First-principles data

- Cd$_{2}$ZnSe$_{3}$ [P31m, #157], (10$\bar{1}$0)-oriented surface, 12.6 Å slab: HISS theoretical smallest direct gap 2.727 eV; vs experiment: bulk Cd2ZnSe3 (alloy, P63mc): band gap 1.99 eV (295 K, photoluminescence)
- MgCd$_{2}$Hg$_{2}$Te$_{5}$ [Imm2, #44], (010)-oriented surface, 9.2 Å slab: HSE12s theoretical smallest direct gap 1.854 eV
- SSeTeZn3 [Imm2]: HSE06 hybrid DFT theoretical smallest direct gap 2.045 eV, hole effective mass m$_{h}$* harmonically averaged over directions 0.306 m_e
- Cs$_{2}$KRhCl$_{6}$ [Fm$\bar{3}$m, #225], (110)-oriented surface, 7.4 Å slab: HSE06 hybrid DFT theoretical smallest direct gap 3.420 eV
- Ga4AlSb5 [I-4m2], (100) surface, 8.7 Å film: HISS theoretical smallest direct gap 1.379 eV; vs experiment: Al0.2Ga0.8Sb (alloy, F-43m): band gap 0.94 eV (300 K, cast ingot, p-type 8.6e17 to 2.8e18 cm-3, optical)
- Ga2BAs2Sb [Imm2], (100) surface, 9.7 Å film: HSEsol+SOC theoretical smallest direct gap 1.418 eV
- Y$_{2}$ScN$_{3}$ [Immm, #71]: HISS theoretical smallest direct gap 2.123 eV, hole effective mass m$_{h}$* harmonically averaged over directions 0.372 m_e
- SnPtO4 [Cmmm], (100) surface, 13.1 Å film: HSE06 hybrid DFT theoretical smallest direct gap 1.344 eV
- In$_{3}$Ga$_{2}$P$_{3}$Sb$_{2}$ [Cm, #8]: HISS theoretical smallest direct gap 0.995 eV
- Ba$_{2}$TaN$_{3}$ [C2/c, #15], (001)-oriented surface, 13.2 Å slab: rev-vdW-DF2 theoretical smallest direct gap 1.809 eV
- KHS [R3m]: DFT (PBEsol) theoretical smallest direct gap 3.178 eV
- Nb$_{2}$RuTe$_{4}$ [C2/m, #12], (110)-oriented surface, 10.6 Å slab: HSE06 hybrid DFT (remark: doubtful) theoretical smallest direct gap 0.452 eV
- ScVO$_{4}$ (scandium orthovanadate) [P2/c, #13]: DFT (PBEsol) theoretical smallest direct gap 2.064 eV; vs experiment: ScVO4 (I41/amd): optical gap 3.49 eV (77 K, lowest band of the luminescence excitation spectrum)
- YWN$_{3}$ [C2/m, #12], (010)-oriented surface, 3.6 Å slab: HSE06 hybrid DFT theoretical smallest direct gap 1.970 eV
- MgCdSTe [R3m, #160], (11$\bar{2}$0)-oriented surface, 8.6 Å slab: DFT (PBEsol) theoretical smallest direct gap 1.749 eV
- FrLiZnPo2 [I-4m2], (100) surface, 9.1 Å film: r²SCAN+D3(BJ)-ATM theoretical smallest direct gap 1.258 eV